According to vdW-DF3-opt2, SbTeI (C2/m) has an enthalpy of formation of -0.22 eV/atom. Measurements on SbTeI (C2/m) find a formation enthalpy of -55.9 kJ/mol, or -0.193 eV per atom (at 298 K, by electromotive force measurements).
According to HSE06, corrected for spin-orbit coupling, alpha-gallium telluride has an enthalpy of formation of -0.46 eV/atom. Measurements on it find a formation enthalpy of -78 kJ/mol, or -0.40421 eV/atom (298 K, calorimetry).
At the PBE+D3 level, Mn5Si3-type Zr5Si3 (P63/mcm) shows an enthalpy of formation of -0.90 eV/atom. As measured, Zr5Si3 (P63/mcm) has a formation enthalpy of -138 kcal/mol (298 K).
At the DFT (PBEsol) level, alpha-Sr3(PO4)2 (R-3m) shows an enthalpy of formation of -2.99 eV/atom. Experimentally, it has a formation enthalpy of -985.4 kcal/mol (298 K).
According to r2SCANh, blue bronze K₃Mo₁₀O₃₀ has an enthalpy of formation of -2.12 eV/atom.
At the vdW-DF2 level, CuHg(SeO3)2 (P21/c) shows an enthalpy of formation of -0.73 eV/atom.
At the vdW-DF2 level, Tl2Hg3S4 (C2/c) (remark: it relaxed far from the starting structure) shows an enthalpy of formation of -0.19 eV/atom.
According to optB88-vdW, chalcopyrite copper gallium telluride has an enthalpy of formation of -0.26 eV/atom. In the lab, CuGaTe2 (I-42d) shows a formation enthalpy of -168.2 kJ/mol.
According to vdW-DF-cx, Cs₂CdSn₃Se₈ (No. 19) has an enthalpy of formation of -0.64 eV/atom.
According to r2SCAN0, BaCuTeF (P4/nmm) has an enthalpy of formation of -2.31 eV/atom.
According to r2SCANh, filled skutterudite CeRu₄Sb₁₂ has an enthalpy of formation of -0.47 eV/atom.
According to rVV10, L21 Ru₂MnGa has an enthalpy of formation of -0.22 eV/atom.